Calculated properties

Nd3YSe6 in R3 / r2SCAN meta-GGA / density: 5.31 g/cm³ / energy above competing phases: 59 meV/atom
Al$_{2}$TaS$_{6}$ in P-31m, No. 162 / r²SCAN+D4 / computed band gap: 0.00 eV
HfPt6Ag in R-3m / r2SCAN meta-GGA / formation energy: -0.59 eV per atom
LaAlB$_{4}$ in Pbam, No. 55 / r2SCAN meta-GGA / bulk modulus: 164 GPa
thallium gallium telluride in C2/c, No. 15 / r²SCAN+rVV10 / density: 6.64 g/cm³ / energy above competing phases: 39 meV/atom / cohesive energy: 3.00 eV/atom
R-niobium(V) oxide / r2SCAN meta-GGA / bulk modulus: 159 GPa
Co$_{8}$Al$_{7}$ in P4/m, No. 83 / r2SCAN meta-GGA / formation energy: -0.48 eV per atom
KNb4Si8N16 in P-6m2 / r2SCAN meta-GGA / magnetic moment: 0.00 μB per atom
TmCoGa$_{5}$ in P4/mmm, No. 123, (102) surface plane, no spin / r2SCAN meta-GGA / work function: 4.26 eV
Cs$_{2}$NaYBr$_{6}$ in R-3m, No. 166 / an estimate of Ce³⁺'s light (r²SCAN+U ΔSCF and a learned potential's force constants) / estimated Stokes shift of Ce³⁺: 0.16 eV / estimated width of each of Ce³⁺'s two emission bands at 300 K: 154 meV
V2O5 in C2/m / r²SCAN+rVV10 / density: 3.46 g/cm³ / cohesive energy: 5.90 eV/atom; vs measured: V2O5 (Pmmn): cohesive energy 5.56 eV per atom; V2O5 (orthorhombic, Pmmn): density 3.36 g/cm³
Ta2SiB3 in Cmcm / r2SCAN meta-GGA / magnetic moment: 0.00 μB per atom